Compound; Space group; System; Method; Remark; Theoretical band gap [eV]; experimental value
tetragonal intermetallic RuNiAgAl2; I4mm, No. 107; -; LDA (VWN); -; 0.00; -
rhombohedral Pb2CdSnSe4 (lead cadmium tin selenide); R-3m, No. 166; -; AM05; -; 0.31; -
orthorhombic Ag2HgSnS2Se2; Fmm2, No. 42; -; rVV10; -; 0.00; -
orthorhombic FeO (iron oxide); Cmcm, No. 63; -; PBEsol+SOC; doubtful: the cell's symmetry or starting geometry may have kept it from a lower structure; 0.00; -
monoclinic AuInTe4 (gold indium telluride); C2/m, No. 12; -1.5% (001) biaxial strain; HSE; -; 0.00; -
rhombohedral BaCN2; R-3m, No. 166; +1% (0001) biaxial strain, out-of-plane dimension fixed; LC-ωPBE; -; 9.12; -
rock salt CaO; Fm-3m, No. 225; -; LDA; -; 3.37; band gap 7.0 eV
Mg2PAs3; Cmc21; -; HSE; -; 1.30; -
rhombohedral Mg2SeTe; R-3m, No. 166; ε_[1-100] = -0.5%, uniaxial; HSE; -; 1.10; -
trigonal MgZn3O4 (magnesium zinc oxide); P3m1, No. 156; +2.25% [0001] uniaxial strain, lateral dimensions fixed; HSE; -; 2.83; Mg0.25Zn0.75O (alloy, wurtzite, P63mc): band gap 3.8 eV (film, 300 K, optical absorption)
hexagonal intermetallic Ti6AgAl; P-6m2, No. 187; -; HSE; -; 0.00; -
monoclinic Ba2LaTaO6 (barium lanthanum tantalum oxide); C2/m, No. 12; -2% (001) biaxial strain; MN12-SX; -; 5.14; -
Ti3BC3; P4/mmm; -; r²SCAN; -; 0.00; -
tetragonal intermetallic SrMg6In2; P4/mmm, No. 123; -; SCAN; -; 0.00; -
monoclinic FrRbAg2Te2 (francium rubidium silver telluride); C2/m, No. 12; -; HSEsol; -; 1.19; -
tetragonal intermetallic HfNb2Ru3; P4/mmm, No. 123; -; HSEsol; -; 0.00; -
zinc blende MgSe; F-43m, No. 216; +2.4% (111) biaxial strain; PBEsol+D3(BJ); -; 2.35; unstrained MgSe (zinc blende, F-43m): band gap 4.05 eV (300 K)
monoclinic intermetallic Ir2Cu2Pt; C2/m, No. 12; -; HSE03; -; 0.00; -
cubic Sr3MgO (strontium magnesium oxide); Pm-3m, No. 221; -; BLYP; -; 0.00; -
trigonal Zn3Be3Se5Te; P3m1, No. 156; -; r2SCAN0; -; 3.68; -
monoclinic SnGe2Te3; Cm, No. 8; -; HSE; -; 0.73; -
rhombohedral Zn2Pb3S3Se2; R-3m, No. 166; -; GGA-PBEsol; -; 0.00; -
IBr; P21/c; on the lattice of ICl; DD-PBE0; -; 1.80; -
trigonal intermetallic CaMgPd2Ga2; P-3m1, No. 164; -; WC; -; 0.00; -